{"formula": "Hf2RhCu3", "sg": "P4mm", "xc": "PET-OMat-S (machine-learned potential)", "V/N [A^3/atom]": 15.5}
{"formula": "indium gallium aluminum arsenide InGa₂Al₂As₅", "sg": "I-4m2", "case": "uniaxial strain ∥ [110]: +3%", "xc": "SevenNet-0 (machine-learned potential)", "remark": "without LO-TO splitting", "highest phonon wavenumber at q = 0 (without LO–TO splitting) [1/cm]": 322}
{"formula": "rock-salt AgCl", "case": "uniaxial strain ∥ [111]: -1.6%", "xc": "RS-DDH", "calculated minimum vertical band gap [eV]": 4.995, "measured": "unstrained AgCl (Fm-3m): smallest direct gap 5.1 eV (roughly, at an unstated temperature, from the absorption edge)"}
{"formula": "Ge₃Si", "sg": "C2/m", "xc": "DFT (r2SCAN)", "softest optical mode frequency at q = 0 (negative if unstable) [1/cm]": 70.78, "Tr(κL)/3 at room temperature [W/(m K)]": 49.86, "average κL at room temperature (isotopically pure) [W/(m K)]": 58.34}
{"formula": "lanthanum scandium aluminum nitride LaSc₂Al₃N₆", "sg": "P3m1", "xc": "DFT (r2SCAN)", "N(E) within ~0.4 eV of EF [states/eV per atom]": 0.154}
{"formula": "Cu3Au-type VIr₃", "case": "pressure: 9 GPa", "xc": "DFT (r2SCAN)", "V/N [A^3/atom]": 13.5, "measured": "VIr3 (Pm-3m) at ambient pressure: volume 13.85 Å³/atom (diffraction)"}
{"formula": "intermetallic Ti₂TaAl₃", "sg": "P2/m", "xc": "hybrid DFT (HSE06)", "N(E) within ~0.4 eV of EF [states/eV per atom]": 0.493}
{"formula": "Cu3Au-type CrPt₃", "xc": "DFT (r2SCAN)", "cell length a [Å]": 3.896, "volumetric mass density [g/cm^3]": 17.90, "average nearest-neighbor distance [Å]": 2.755, "average distance between Pt and its 12 nearest neighbours [Å]": 2.755, "measured": "a = 3.874 Å (quoted Cr-Cr distance along the cube edge)"}
{"formula": "MgZnSSe", "sg": "R3m", "case": "-2.4% (10-10) biaxial strain", "xc": "DFT-PBEsol", "calculated minimum vertical band gap [eV]": 1.839}
{"formula": "Si₃GeC₆", "sg": "Cm", "case": "+1.5% (100) biaxial strain", "xc": "DFT-PBEsol", "remark": "without LO-TO splitting", "highest phonon wavenumber at q = 0 (without LO–TO splitting) [1/cm]": 931}
{"formula": "intermetallic LaRh₂Pd₄", "sg": "I4/mmm", "xc": "r2SCAN-L", "formation energy per atom [eV atom⁻¹]": -0.40}
{"formula": "Ta₃Mo₃Ge₂Si", "sg": "P-62m", "xc": "DFT-PBEsol", "ρ(300 K) [μΩ-cm]": 56.1}
{"formula": "Sr2RuAgN", "sg": "P4/mmm", "xc": "PET-OMAD-S (machine-learned potential)", "remark": "without LO-TO splitting", "highest phonon wavenumber at q = 0 (without LO–TO splitting) [1/cm]": 692}
{"formula": "strontium aluminum gallium sulfide SrAlGaS₄", "sg": "I222", "xc": "hybrid DFT (HSE06)", "V/N [A^3/atom]": 23.8}
{"formula": "intermetallic NiNb", "sg": "P2₁/m", "xc": "DFT-PBEsol", "V/N [A^3/atom]": 13.8}
{"formula": "Y₃AsTe₂", "sg": "P-3m1", "case": "+1.5% (0001) biaxial strain", "xc": "r2SCAN+SOC", "calculated energy band gap [eV]": 0.00}
{"formula": "MnCo5Pd2", "sg": "I4/mmm", "xc": "hybrid DFT (HSE06)", "calculated energy band gap [eV]": 0.00}
{"formula": "tantalum vanadium germanide TaV₂Ge₆", "sg": "C222", "xc": "PET-OMat-S (machine-learned potential)", "softest optical mode frequency at q = 0 (negative if unstable) [1/cm]": 101.6}
{"formula": "Ge₂P₃N", "sg": "P2₁", "xc": "optB88-vdW", "N(E) within ~0.4 eV of EF [states/eV per atom]": 0.237}
{"formula": "Ag2ZnSnS4", "sg": "I-4", "case": "at 8 GPa", "xc": "hybrid DFT (HSE06)", "cell length a [Å]": 5.679, "unit-cell parameter c [Å]": 10.38, "volumetric mass density [g/cm^3]": 5.241, "average nearest-neighbor distance [Å]": 2.333, "shortest Sn–neighbor distance in the first coordination shell [Å]": 2.360, "longest Sn–neighbour distance in the first coordination sphere [Å]": 2.360, "measured": "Ag2ZnSnS4 (pirquitasite, I-4) at ambient pressure: density 4.822 g/cm³ (calculated from X-ray cell, X-ray diffraction); Ag2ZnSnS4 (I-4) at ambient pressure: a = 5.813, c = 10.779 Å (295 K, joint neutron and X-ray powder Rietveld refinement)"}
{"formula": "calcium vanadium oxide Ca₅VO₆", "sg": "C2/m", "case": "uniaxial strain ∥ [010]: -2%", "xc": "hybrid DFT (HSE06)", "remark": "not the ground state; without LO-TO splitting", "highest phonon wavenumber at q = 0 (without LO–TO splitting) [1/cm]": 504}
{"formula": "GeAlSbSe", "sg": "P3m1", "xc": "r2SCAN+D3(BJ)", "remark": "without LO-TO splitting", "highest phonon wavenumber at q = 0 (without LO–TO splitting) [1/cm]": 401}
{"formula": "SnO", "sg": "Pca21", "xc": "HISS", "calculated energy band gap [eV]": 2.55, "measured": "SnO (P4/nmm): band gap 0.7 eV (indirect, approximate)"}
{"formula": "In₂Ga₃AlNP₅", "sg": "Cm", "xc": "GFN1-xTB (tight binding)", "V/N [A^3/atom]": 21.6}